LuScB2O6 (R-3) / CAM-B3LYP (remark: without LO-TO splitting) / highest optical phonon frequency at Γ: 1267 cm⁻¹
SiGe (P2_1), -3% uniaxial strain along [100], other dimensions held / PBEsol (remark: without LO-TO splitting) / highest optical phonon frequency at Γ: 490 cm⁻¹; vs lab value: Si0.5Ge0.5 (diamond-type random alloy, Fd-3m): highest zone-centre phonon 490 cm⁻¹ (film, 300 K, Raman scattering)
CdZn7S5Se3 (P3m1) / DSH / calculated minimum direct band gap: 2.318 eV
TaNb2S2Se4 (P3m1) / r2SCAN (remark: doubtful: it includes the strain energy of another functional's geometry) / formation enthalpy: -1.0 eV per atom
monoclinic copper germanium sulfide, +0.8% uniaxial strain along [001] / PBEsol (remark: without LO-TO splitting) / highest optical phonon frequency at Γ: 387 cm⁻¹
AuInTe2 (P1), -0.8% biaxial strain in the (001) plane / HSE06 / calculated minimum direct band gap: 1.776 eV / strain energy: 0.678 meV per atom / average in-plane stress (σ_xx + σ_yy)/2 (tensile > 0): -0.424 GPa
In3GaSb2As2 (P3m1) / PBEsol / cell volume per atom: 30 Å^3/atom
MgCd3O4 (P-43m) / r2SCAN (remark: without LO-TO splitting) / highest optical phonon frequency at Γ: 504 cm⁻¹
NbNiCo4 (F-43m) / PBEsol / formation enthalpy: -0.1 eV per atom
VPdNi (P-6m2) / optB86b-vdW / formation enthalpy: -0.1 eV per atom
ScGaO3 (C2/m) / r2SCAN / cell volume per atom: 12 Å^3/atom
NbPtSi (P63mc) / LDA (VWN) / calculated VBM–CBM gap: 0.0 eV
Lu4C3 (I-43d) / SCAN (remark: doubtful: it includes the strain energy of another functional's geometry) / formation enthalpy: -0.5 eV per atom
Cd5S2Se3 (I-4m2) / PBEsol / cell volume per atom: 27 Å^3/atom
Hf2CSb (P6_3/mmc) / HSE06 / wavenumber of the lowest-lying optical phonon at the Brillouin zone centre (negative if imaginary): 60.62 cm⁻¹
Sc2CSb (P6_3/mmc) / PBEsol / elastic stiffness constant C33: 197.0 GPa / elastic stiffness constant C44: 60.27 GPa / ν_H: 0.241 / longitudinal wave speed c_L in a polycrystal: 6.050 km/s / polycrystalline shear wave velocity: 3.532 km/s / θ_D from the mean sound velocity: 449.4 K
wurtzite gallium phosphide (P6_3mc), +0.75% biaxial strain in the (10-10) plane / r2SCAN / wavenumber of the lowest-lying optical phonon at the Brillouin zone centre (negative if imaginary): 82.87 cm⁻¹ / mean high-frequency relative permittivity: 9.248 / direction-averaged n(0): 3.041; vs lab value: unstrained GaP (cubic, F-43m): electronic permittivity 9.11; unstrained GaP (zincblende, F-43m): refractive index 3.36 (300 K)
Cd3Zn3S5Se (P3m1), on the lattice of Mg3Zn3S5Se / LDA / calculated VBM–CBM gap: 1.1 eV
Zr8LiPdAg2 (I4/mmm), +3% shear strain between [100] and [001] / LDA / DOS within ~0.4 eV of E_F: 0.790 states/eV per atom
KHI2 (C2/c) / r²SCAN+rVV10 / electron effective mass m*: 0.50 mₑ
LuTaSe4 (P2/c), -3% uniaxial strain along [010], other dimensions held / PET-OMat-S (machine-learned potential) (remark: without LO-TO splitting) / highest optical phonon frequency at Γ: 264 cm⁻¹
Cu (copper) / PBEsol / cell volume per atom: 11 Å^3/atom; vs lab value: volume 11.58 Å³/atom (diffraction)
cassiterite (tin dioxide), +2.4% biaxial strain in the (110) plane / PET-OMat-S (machine-learned potential) / cell volume per atom: 13 Å^3/atom; vs lab value: unstrained SnO2 (P42/mnm): volume 11.91 Å³/atom (diffraction)
BaIrRhO6 (P312), +1% uniaxial strain along [0001], other dimensions held / HISS+SOC / strain energy: 0.502 meV per atom / axial stress under uniaxial loading (tensile positive): 1.096 GPa